crystal; symmetry; case; lab value; method; result
Co8 Nb1 Ti3; R3m, no. 160; -; -; PBEsol; volume 11.8 Å³/atom
Cd1 Hg1 Te4 Zn2; I-4, no. 82; +2.25% uniaxial strain along [110]; -; HSE06@PBE; theoretical band gap 1.25 eV
Hg2 Mg1 N2; P-3m1, no. 164; -; -; PW91; lowest optical phonon at the zone centre (negative if imaginary) 60.74 cm⁻¹
Cd3 Fe1 Ni2; Fd-3m, no. 227; -; -; PBE; lattice constant a 11.52 Å
O2 Zr1; C2/m, no. 12; -; O2 Zr1 (P21/c): volume = 11.72 Å³/atom (diffraction); rigid-ion Morse (force field); volume 15.1 Å³/atom
GeSi3; C2; -4.5% biaxial strain in the (001) plane, other dimensions held; -; GFN1-xTB (tight binding); lowest optical phonon at the zone centre (negative if imaginary) 40.53 cm⁻¹
Mo2S3Te; P-3m1; P3m1 order with 5% unlike pairs; -; MACE-MPA-0+D3(BJ) (machine-learned potential); formation energy -0.76 eV/atom
Fe2 In3 S8 Sc1; R-3m, no. 166; -0.75% biaxial strain in the (0001) plane; -; PBE; strain normal to the (0001) plane 0.649 %